Crystal	Symmetry	Case	Functional	Remark	Result	observed
KLaFe2O6	P4/mmm	neutral K vacancy, 40-atom cell, from the pure elements	HSE06	doubtful: it includes the strain energy of another functional's geometry	E_f 4.40 eV	-
orthorhombic scandium vanadate	Cmcm	-	MACE-MPA-0 (machine-learned potential)	-	incompressibility 77 GPa	ScVO4 (zircon, I41/amd): bulk modulus = 178 GPa (300 K, high-pressure powder XRD)
tetragonal Sn2CuPt9	P4/mmm	Ga_Pt (site 4 of 4), substituted fraction x = 1/18	SG4	-	density of electronic states g(E) within roughly 0.4 eV on either side of the Fermi level 0.560 states/eV per atom	-
trigonal In6Te2Se3S	P3m1	Pb_In (site 6 of 6), substituted fraction x = 1/18	rev-vdW-DF2	doubtful	ΔE_sub 1.01 eV	-
hexagonal RuY3Ba (10-10) surface	P63/mmc	6.7 Å thin film	PBEsol	-	workfunction 2.71 eV	-
tetragonal RhMnBaAs2	I-4m2	-	PBEsol	-	magnetic moment 0.45 Bohr magnetons per atom	-
Ga8Te3Se4S	P1	As substituting for Se (site 3 of 4), 1 in 8	r²SCAN+D3(BJ)	doubtful	ΔE_sub 1.45 eV	-
tetragonal Cu4Ni3	I4/mmm	V_Ni^× (next to 8 Cu and 4 Ni), 35 atoms/cell	PBEsol	-	density of electronic states g(E) within roughly 0.4 eV on either side of the Fermi level 0.901 states/eV per atom; spin polarization near the Fermi level -28.38 %; net spin magnetic moment per cell 4.457 μB; maximum atom-resolved spin moment 0.426 μB	-
monoclinic Ga2Ca3Ge4	C2/m	Al_Ge (next to 1 Ga and 2 Ge), substituted fraction x = 1/12	r2SCAN	-	density of electronic states g(E) within roughly 0.4 eV on either side of the Fermi level 0.198 states/eV per atom	-
monoclinic Cd2Cu2Ba2S5 (100) surface	C2/m	6.6 Å thin film	HSE06	-	VBM depth below vacuum 4.07 eV	-
CaRu4Sn6	I-42m	-	HSE06	-	density of electronic states g(E) within roughly 0.4 eV on either side of the Fermi level 0.379 states/eV per atom	-
hexagonal BiBaLi	P63/mmc	Sb_Bi, substituted fraction x = 1/8	HISS	-	theoretical largest gap near EF 1.323 eV; theoretical energy gap between occupied and unoccupied states 1.323 eV	-
rhombohedral Ag6Au7 (10-11) surface	R-3m	13.9 Å thin film	HSE06	doubtful: it includes the strain energy of another functional's geometry	E_surf 0.77 J m⁻²	-
monoclinic Pt2Co7Fe5	C2/m	Pt_Fe^× (next to 8 Co), 28 atoms/cell	r2SCAN	-	density of electronic states g(E) within roughly 0.4 eV on either side of the Fermi level 0.631 states/eV per atom; spin polarization near the Fermi level -58.91 %; net spin magnetic moment per cell 54.75 μB; maximum atom-resolved spin moment 3.111 μB	-
trigonal Zn2Cd2SSe3	P3m1	V_Zn^× (next to 4 Se), supercell size: 32 atoms, reference: pure elements	AM05	doubtful: it includes the strain energy of another functional's geometry	E_f 3.04 eV	-
NbCo3	Fmmm	-	PBEsol	-	magnetic moment 0.48 Bohr magnetons per atom	NbCo3 (C15, Fd-3m): saturation moment per atom = 0.128 μB
tetragonal Rh2Mg2Si	P4/mbm	-	HSE06	-	theoretical energy band gap 0.00 eV	-
cubic Fe4NbTi	F-43m	-	LDA	doubtful: the result may owe much to the strain of another method's geometry	maximum atom-resolved spin moment 1.398 μB	-
monoclinic tin(IV) sulfide	C2/m	-	rev-vdW-DF2	-	theoretical energy band gap 1.14 eV	SnS2 (P-3m1): band gap = 2.1 eV (n-type)
monoclinic Bi4Y3Ca	P2/c	-	PBEsol	-	incompressibility 52 GPa	-
trigonal Bi2Hg (10-10) surface	P-3m1	11.7 Å thin film	HISS+SOC	-	workfunction 4.18 eV	-
rhombohedral NbTaHf2C4	R-3m	V_Hf^×, 32 atoms/cell	PBEsol	-	density of electronic states g(E) within roughly 0.4 eV on either side of the Fermi level 0.243 states/eV per atom	-
BaMgAu2Ga	I-4m2	Cd substituting for Au, 1 in 10	AM05	doubtful: it includes the strain energy of another functional's geometry	ΔE_sub 0.87 eV	-
trigonal FeAcNaH6	P3m1	V_H^× (site 1 of 2), supercell size: 27 atoms, reference: pure elements	r2SCAN	-	E_f 1.35 eV	-